Computed values

Task: estimate the r²SCAN+U result for Nd2Mn2O7 (P21, no. 4).
Answer: theoretical density 6.58 g/cm3 and energy relative to the most stable decomposition products -3 meV atom⁻¹

Task: estimate the DFT-r2SCAN result for Sc5Ti3N8 (R-3m, no. 166).
Answer: bulk modulus K 243 GPa

Q: What does r²SCAN+rVV10 give for the (1 1 0) face of Si2TeS3 (P2221, no. 17)?
A: The surface energy per unit area is 0.7 J/m2.

Q: What does DFT-r2SCAN give for the (0 1 0) face of Ba2PbTiO6 (Pmc21, no. 26)?
A: The surface energy per unit area is 0.9 J/m2.

When CdV2O4 (I41/amd) is measured, the ordered moment is 1.19 μB (powder, for V).
Task: estimate the r²SCAN+U result for CdV2O4 (I41/a, no. 88).
Answer: largest local moment 1.54 Bohr magnetons, magnetic polarization J 0.00 T and energy advantage of parallel spin alignment over the best alternative arrangement -1 meV per magnetic atom

Task: estimate the DFT-r2SCAN result for ThIrSb (P-62m).
Answer: net magnetization 0.0 Bohr magnetons per atom

Task: estimate the phonons alone in r²SCAN, at 300 K result for ScZr4B4C3 (P-3m1).
Answer: r2SCAN electron mean free path at room temperature 21.3 nm

Task: estimate the r²SCAN+U result for CuMnF6 (P-1).
Answer: heat of formation -2.3 eV atom⁻¹

Task: estimate the DFT-r2SCAN result for ZnBe15O16 (P3m1, no. 156).
Answer: net magnetization 0.0 Bohr magnetons per atom

Q: What does RPBE against the same mixture relaxed again give for LiMgGa10O16 (C2221, no. 20) (compare: mixture)?
A: The energy above the competing-phase mixture (RPBE) is 31 meV atom⁻¹.

Task: estimate the r²SCAN+rVV10 result for MgCN2 (magnesium cyanamide) (R-3m, no. 166).
Answer: theoretical direct band gap 5.14 eV

Task: estimate the DFT-r2SCAN result for the (1 0 2) face of Cs2AlTi2BO8 (I-42d, no. 122).
Answer: surface energy per unit area 0.8 J/m2

Q: What does DFT-r2SCAN give for MgHg2 (P4/nmm, no. 129)?
A: The ωp,mid/ωp,max (principal values) is 1, the solar absorptance αs (flat surface) is 21 %, the light transmittance τv of a layer of thickness 10 nm under daylight illumination is 18 %, the plasmonic quality factor −ε1/ε2 at 300 nm is 2.17, the optical reflectivity at a wavelength of 300 nm is 75 % and the ΔR between polarizations at 300 nm is 3 points.

Q: What does DFT-HSE06 give for Cs2PdSe16 (P-4b2, no. 117)?
A: The theoretical E_gap is 1.6 eV.

Q: What does Boltzmann equation in r²SCAN+rVV10 give for ZnGa2GeN4 (I-42m, no. 121) (temperature: 300)?
A: The mean phonon thermal conductivity κph at room temperature calculated using r2SCAN with van der Waals corrections is 93.0 W/(m K), the r2SCAN BTE phonon thermal conductivity κph in the direction of poorest heat conduction at room temperature is 91.68 W/(m K), the r2SCAN Boltzmann-transport lattice thermal conductivity anisotropy (highest/lowest direction) at room temperature is 1.04, the r2SCAN BTE mode-averaged phonon linewidth normalized by frequency at room temperature is 0.37 % and the off-diagonal share of the lattice thermal conductivity at room temperature from r2SCAN Boltzmann transport is 0.20 %.

Q: What does DFT-r2SCAN give for TiRuAl2Si2 (F222)?
A: The theoretical density is 5.13 g/cm3, the energy relative to the most stable decomposition products is 195 meV atom⁻¹, the E_coh is 5.05 eV atom⁻¹ and the DOS(EF) is 0.56 per eV per atom.

Task: estimate the DFT-r2SCAN result for the (1 1 2) face of TaCuSi (Pnma, no. 62).
Answer: vacuum work function 4.7 eV

Q: What does r²SCAN+rVV10 give for La8Sn4O3 (Pmm2, no. 25)?
A: The heat of formation is -1.8 eV atom⁻¹.

Q: What does DFT-r2SCAN give for Sc5Zr4TiCo5Ni5As10 (R3m, no. 160)?
A: The energy relative to the most stable decomposition products is 39 meV atom⁻¹.

Task: estimate the r²SCAN, from the Fermi surface result for Sc3TiTa (Pnma, no. 62).
Answer: mean plasma energy ħω_p 1.47 eV

Q: What does r²SCAN+rVV10 give for Al3AsSe3 (R3m, no. 160)?
A: The theoretical density is 3.95 g/cm3, the energy relative to the most stable decomposition products is 45 meV atom⁻¹ and the E_coh is 4.04 eV atom⁻¹.

Task: estimate the DFT-r2SCAN result for KNaCu6S4 (R-3m, no. 166).
Answer: ion-clamped dielectric constant 6.09

Q: What does strained cells' stresses (r²SCAN+rVV10) give for YInSe2 (R-3m, no. 166) (temperature: 600, bands: hse06, carriers: holes, doping: 19)?
A: The longitudinal elastic modulus (AMSET input) is 77 GPa.

Task: estimate the Boltzmann equation in PET-MAD, on a structure that the potential relaxed and DFT didn't result for PbYAlTe4 (Pnma, no. 62) (temperature: 300).
Answer: wave-like tunneling fraction of κL at room temperature from the Boltzmann transport equation with a machine learning potential 13.08 %, relative weight of the four-phonon channel in the scattering of phonons that carry heat, from MLIP-based Boltzmann transport at room temperature 10.3 %, phonon mean free path at 50% cumulative lattice thermal conductivity at room temperature (BTE, machine-learning potential) 27.7 nm, a-axis lattice thermal conductivity at room temperature (BTE, machine-learned potential) 0.60 W/(m K), lattice thermal conductivity along the b axis at room temperature from the Boltzmann transport equation with a machine-learning potential 0.90 W/(m K) and lattice thermal conductivity along the c axis at room temperature (BTE, MLIP) 0.99 W/(m K)